Computed values

formula, symmetry, system, theory, remark, result, measured
HfTiCrN3, "I4mm, No. 107", strained +2.25% in shear between [110] and [001], PBE, -, mean density of states in a window of roughly ±0.2 eV centred on E_F 0.382 states/eV per atom; spin polarisation near the Fermi level -0.98 %; maximum local spin moment 2.672 μB; E_strained − E_unstrained 2.011 meV atom⁻¹; stress in shear 2.812 GPa, -
WMoP2Cl2, "P-6m2, No. 187", -, rVV10, -, mean density of states in a window of roughly ±0.2 eV centred on E_F 0.727 states/eV per atom, -
Co4MoTi, "F-43m, No. 216", -, PBE, -, mean density of states in a window of roughly ±0.2 eV centred on E_F 1.738 states/eV per atom, -
NiAs-type chromium arsenide, "P6_3/mmc, No. 194", -, rSCAN, -, mean density of states in a window of roughly ±0.2 eV centred on E_F 0.495 states/eV per atom; mean magnitude of the group velocity on the Fermi surface 4.879 10⁵ m/s; spin polarisation near the Fermi level 42.26 %; maximum local spin moment 2.927 μB, "CrAs (MnP type, Pnma): ordered moment 1.67 μB (for Cr, double helix)"
NiCo3GeSi3, "Pm, No. 6", -, revTPSS, -, mean density of states in a window of roughly ±0.2 eV centred on E_F 0.365 states/eV per atom, -
PbSiGe2, "P3m1, No. 156", "biaxially strained by -3% in the (11-20) plane, cell otherwise fixed", PBEsol, -, mean density of states in a window of roughly ±0.2 eV centred on E_F 0.189 states/eV per atom; E_strained − E_unstrained 20.67 meV atom⁻¹; average of the two in-plane principal stresses (tension taken as positive) -4.418 GPa, -
full-Heusler Fe2MnGe, -, -, AM05, not the ground state, mean density of states in a window of roughly ±0.2 eV centred on E_F 1.052 states/eV per atom; mean magnitude of the group velocity on the Fermi surface 1.397 10⁵ m/s; spin polarisation near the Fermi level 91.88 %; maximum local spin moment 2.656 μB, -
AlAgLi2, "F-43m, No. 216", constrained to the Li2AgIn lattice, PBEsol, -, mean density of states in a window of roughly ±0.2 eV centred on E_F 0.349 states/eV per atom; mean magnitude of the group velocity on the Fermi surface 9.501 10⁵ m/s; G_H 22.85 GPa; E_Hill 55.09 GPa; elastic constant C11 45.35 GPa; elastic constant C12 24.13 GPa, -
MnP-type nickel monosilicide, -, strained +2.25% in shear between [010] and [100], WC, -, mean density of states in a window of roughly ±0.2 eV centred on E_F 0.255 states/eV per atom, -
FeMgO3, "R-3, No. 148", +3% (0001) biaxial strain, r²SCAN+rVV10, -, mean density of states in a window of roughly ±0.2 eV centred on E_F 0.989 states/eV per atom; spin polarisation near the Fermi level -13.71 %; maximum local spin moment 2.531 μB, -
TiMoN2, P-6m2, -1% biaxial strain in the (0001) plane, r2SCAN, -, mean density of states in a window of roughly ±0.2 eV centred on E_F 0.486 states/eV per atom; E_strained − E_unstrained 2.406 meV atom⁻¹; average of the two in-plane principal stresses (tension taken as positive) -4.122 GPa, -
WSnS2Se2, "P2/m, No. 10", at a pressure of 1 GPa, r²SCAN+rVV10, -, mean density of states in a window of roughly ±0.2 eV centred on E_F 0.346 states/eV per atom, -
PtCrSe4, "P-3m1, No. 164", -, PBEsol, -, mean density of states in a window of roughly ±0.2 eV centred on E_F 0.374 states/eV per atom; spin polarisation near the Fermi level 56.98 %; maximum local spin moment 2.633 μB, -
vulcanite copper(II) telluride, -, -, MS2, -, mean density of states in a window of roughly ±0.2 eV centred on E_F 0.332 states/eV per atom; mean magnitude of the group velocity on the Fermi surface 7.588 10⁵ m/s, -
cobalt monogermanide (CoGe), "R-3m, No. 166", -, LDA (VWN), -, mean density of states in a window of roughly ±0.2 eV centred on E_F 0.891 states/eV per atom; mean magnitude of the group velocity on the Fermi surface 3.265 10⁵ m/s; maximum local spin moment 0.000 μB, -
FeSi-type manganese monosilicide, -, "biaxially strained by -1.5% in the (001) plane, cell otherwise fixed", vdW-DF-cx, -, mean density of states in a window of roughly ±0.2 eV centred on E_F 0.699 states/eV per atom; spin polarisation near the Fermi level -37.19 %; maximum local spin moment 0.945 μB, "unstrained MnSi (cubic B20, P213): ordered moment 0.4 μB (for Mn, helimagnetic ordered state)"
CrHfN2, "P-3m1, No. 164", -, PBE, -, mean density of states in a window of roughly ±0.2 eV centred on E_F 0.304 states/eV per atom; mean magnitude of the group velocity on the Fermi surface 3.872 10⁵ m/s; spin polarisation near the Fermi level 27.95 %; maximum local spin moment 2.317 μB, -
PtNiCu2Al4, Pmmm, +1% biaxial strain in the (001) plane, PBE, -, mean density of states in a window of roughly ±0.2 eV centred on E_F 0.244 states/eV per atom; E_strained − E_unstrained 0.863 meV atom⁻¹; average of the two in-plane principal stresses (tension taken as positive) 1.036 GPa, -
SnPtS2Se2, P-3m1, -, PBE+D3(BJ), -, mean density of states in a window of roughly ±0.2 eV centred on E_F 0.114 states/eV per atom, -
Sn5C3, "Pm, No. 6", at a pressure of 3 GPa, r2SCAN, -, mean density of states in a window of roughly ±0.2 eV centred on E_F 0.319 states/eV per atom, -
Sn2Ag3Cu3, "P4mm, No. 99", at a pressure of 2.5 GPa, PBE, -, mean density of states in a window of roughly ±0.2 eV centred on E_F 0.296 states/eV per atom, -
Pb2FeTaO6, Pmm2, -1% biaxial strain in the (010) plane, rSCAN, not the ground state, mean density of states in a window of roughly ±0.2 eV centred on E_F 0.109 states/eV per atom; spin polarisation near the Fermi level -60.62 %; maximum local spin moment 4.062 μB, "unstrained Pb2FeTaO6 (alloy, R3m): ordered moment 3.08 μB (for Fe, 10 K, neutron powder diffraction)"
Mo2Nb2CN3, "P2/m, No. 10", uniaxially strained by -1% along [010], PBEsol, -, mean density of states in a window of roughly ±0.2 eV centred on E_F 0.278 states/eV per atom; E_strained − E_unstrained 1.719 meV atom⁻¹; uniaxial tensile stress (negative in compression) -5.330 GPa, -
TlAgLu2, "Fm-3m, No. 225", at a pressure of 4.5 GPa, optB88-vdW, -, mean density of states in a window of roughly ±0.2 eV centred on E_F 0.760 states/eV per atom; mean magnitude of the group velocity on the Fermi surface 2.660 10⁵ m/s, -